Simulation summary

We ran PET-MAD-S 1.6 (machine-learned potential) on YSc2AlN4 (No. 160) and found that its formation energy is -1.86 eV/atom.

Experiment gives TiN (Fm-3m) a volume of 9.51 Å³/atom (diffraction). When TiN is calculated with PBE, the volume is 9.6 Å³/atom.

When InPbSe2 (No. 123) (fixed InPbS2 cell) is calculated with AM05, the density of states within about 0.2 eV of the Fermi level is 0.302 states/eV per atom and the mean Fermi velocity is 6.217 10⁵ m/s.

We ran PBEsol on LiAgCl2 (No. 166) (+0.8% [1-100] uniaxial strain) and found that its energy relative to the unstrained cell is 0.081 meV/atom and its uniaxial stress, positive in tension is 0.233 GPa.

We ran r²SCAN on ScNbCS (R3m) and found that its volume is 14.4 Å³/atom.

When Si2CGe (No. 31) ((001)-plane biaxial strain: -0.75%) is calculated with PET-OMAD-S (machine-learned potential), the volume is 14.5 Å³/atom.

When SrCaHfAlO6 (No. 216) ((001)-plane biaxial strain: -1.5%) is calculated with PBE, the density of states within about 0.2 eV of the Fermi level is 0.450 states/eV per atom, the energy relative to the unstrained cell is 5.992 meV/atom and the mean in-plane stress, positive in tension is -5.182 GPa.

When LiNbSO (No. 17) is calculated with PBEsol (remark: doubtful: it includes the strain energy of another functional's geometry), the energy relative to the Pmm2 order is 73.48 meV/atom.

When CsLiTa2O6 (No. 225) is calculated with MACE-MPA-0 (machine-learned potential) (remark: without LO-TO splitting), the highest zone-center phonon is 838 cm-1.

As measured, ZnS (P63mc) has a band gap of 3.85 eV (4H). We ran GW (G0W0 from PBE) on 4H-ZnS (No. 186) and found that its calculated band gap is 3.12 eV.

We ran PBE+U on NaBaFeF6 (No. 163) and found that its volume is 16.9 Å³/atom.

Measurements on unstrained SiS2 (bulk chain structure of edge-sharing tetrahedra, Ibam) find a highest zone-centre phonon of 630 cm⁻¹ (Raman). We ran PET-OMat-S (machine-learned potential) on tetragonal SiS2 (No. 122) ((001)-plane biaxial strain: +1.5%) (remark: without LO-TO splitting) and found that its highest zone-center phonon is 527 cm-1.

We ran PBEsol on Ti2TaVO8 (No. 35) and found that its lattice constant a is 6.511 Å, its lattice constant b is 6.549 Å, its lattice constant c is 5.931 Å, its density is 5.983 g/cm³ and its mean distance to the nearest neighbour is 1.950 Å.

We ran HSE06@PBE on Na2KTlF6 (No. 225) and found that its calculated smallest direct gap is 5.608 eV.

We ran SCAN on Ba2ZrTiO6 (No. 225) ((001)-plane biaxial strain: +1.5%) (remark: doubtful) and found that its hole mass (harmonic mean over directions) is 1.270 m_e.

In the lab, unstrained NiO (Fm-3m) shows a volume of 9.11 Å³/atom (diffraction). We ran PET-OMat-S (machine-learned potential) on NiO (No. 166) (-1.5% [11-20] uniaxial strain) and found that its volume is 9.4 Å³/atom.

We ran PBEsol on MgGeO3 (No. 8) and found that its electron effective mass is 0.24 m_e.

We ran PBE+D3 on B2Al5P2As5 (R3m) and found that its volume is 19.8 Å³/atom.

When Sc2InAlN4 (Pmmm) is calculated with LDA, the formation energy is -1.50 eV/atom.

We ran PBE on rutile SnO2 ([100]–[001] shear strain: +2.25%) and found that its mean distance to the nearest neighbour is 2.080 Å, its shortest distance from Sn to its first shell of neighbours is 2.080 Å and its longest distance from Sn to its first shell of neighbours is 2.100 Å.

We ran LDA on Cu2AuIn2 (P3m1) (-2% biaxial strain in the (10-10) plane) and found that its density of states within about 0.2 eV of the Fermi level is 0.253 states/eV per atom.

We ran CHGNet 0.3.0 (machine-learned potential) on MgCo2O3 (No. 156) (remark: not the ground state; without LO-TO splitting) and found that its highest zone-center phonon is 400 cm-1.

When InGa2AlAs4 (Cm) (+1.5% uniaxial strain along [001]) is calculated with LDA, the longest distance from As to its first shell of neighbours is 2.604 Å and the mean transverse strain is -0.378 %.

We ran RPBE on HfWO5 (No. 31) (-1% [100] uniaxial strain) and found that its energy relative to the unstrained cell is 1.006 meV/atom and its uniaxial stress, positive in tension is -2.199 GPa.